Simulation summary

We ran r2SCAN meta-GGA on Cu6MoTi (space group Pmm2, #25) and found that its V/N is 12.6 Å3/atom. When Ge4PbSiTa2 (space group P-42m, #111) ((001) in-plane biaxial strain of -1%) is calculated with DFT (PBE), the lattice strain perpendicular to the (001) planes is 1.335 %. When LiSiY (space group P-62m, #189) (in the YAgSi lattice) is calculated with DFT (PBEsol), the average nearest-neighbor distance is 2.753 Å and the average Li-site bond length (12 nearest neighbors) is 2.986 Å. When WP (Pnma) is measured, the Debye temperature is 472 K (single crystal, calorimetric, low-temperature specific heat). When WP (space group P-6m2) is calculated with CHGNet 0.3.0 (machine-learned potential), the second-order elastic constant C44 is 35.13 GPa, the νH is 0.419, the speed of sound (longitudinal, polycrystalline) is 4.411 km s⁻¹, the shear sound speed (polycrystalline) is 1.644 km s⁻¹ and the Debye temperature from elastic constants is 228.1 K. When MgZnZr2O6 (space group Cm) is calculated with DFT (PBEsol), the computed electronic band gap is 2.71 eV. We ran r2SCAN+rVV10 on PbSn3O4 (space group Cm) (at 2 GPa) and found that its electron band mass is 0.29 m_0. When AlGaN2 (space group P3m1, #156) ((11-20) in-plane biaxial strain of +0.75%) is calculated with r2SCAN meta-GGA, the computed lowest direct bandgap is 3.241 eV. We ran optB88-vdW on MoNbO8Ti2 (space group C2/m, #12) and found that its computed electronic band gap is 0.00 eV. We ran r2SCAN+D3(BJ)-ATM on Ag3Ge2Zn3 (space group Pmm2, #25) ((001) in-plane biaxial strain of +2.4%) and found that its density of states within about 0.2 eV of the Fermi energy is 0.328 states/eV per atom, its elastic strain energy is 4.127 meV/atom and its average of the two in-plane principal stresses (tension taken as positive) is 1.420 GPa. We ran PBEsol+D3(BJ) on a sheet of As2S3 and found that its CBM depth below vacuum is 3.49 eV. We ran PW91 on CrN (space group P-6m2) and found that its density of states within about 0.2 eV of the Fermi energy is 0.713 states/eV per atom and its mean magnitude of the group velocity on the Fermi surface is 3.284 10⁵ m/s. We ran DFT-LDA on Hf2N3Ti (space group P-3m1, #164) and found that its computed electronic band gap is 0.00 eV. When InO3Sc (space group P2/m, #10) is calculated with SevenNet-0 (machine-learned potential) (remark: without LO-TO splitting), the ω_max(Γ) is 580 cm-1. We ran DFT (PBEsol) on BInN6Sc4 (space group P3m1, #156) and found that its electron band mass is 0.34 m_0. When Na2NbSe6Ta (space group Fm-3m, #225) (at 4 gigapascals) is calculated with DFT (PBEsol), the V/N is 24.2 Å3/atom. We ran DFT (PBE) on C5Si4Zr (space group R3m, #160) and found that its computed electronic band gap is 0.76 eV. We ran PBE+U on EuIrLi (space group Pnma, #62) and found that its maximum atom-resolved spin moment is 6.700 μ_B. We ran SevenNet-0 (machine-learned potential) on scheelite hafnium germanate (remark: without LO-TO splitting) and found that its ω_max(Γ) is 727 cm-1. We ran DFT (PBE) on spinel cobalt rhodite ((001) in-plane biaxial strain of -2.25%) (remark: doubtful) and found that its elastic strain energy is 9.242 meV/atom. When a sheet of MoSSe (-2% biaxial strain in its plane) is calculated with PBE0@PBE (remark: doubtful), the CBM depth below vacuum is 2.88 eV. We ran PET-OMAD-S (machine-learned potential) on Al6GaN8Sb (space group Pm, #6) and found that its V/N is 11.4 Å3/atom. When a sheet of WS2 (+1% biaxial strain in its plane) is calculated with DFT (PBE), the CBM depth below vacuum is 4.05 eV. When an atomically thin sheet of I2LaTe2 is calculated with DFT-LDA, the ionisation energy is 5.92 eV. We ran DFT-LDA on Ge3Ni4Si (space group Pm, #6) and found that its formation energy is -0.39 eV atom⁻¹.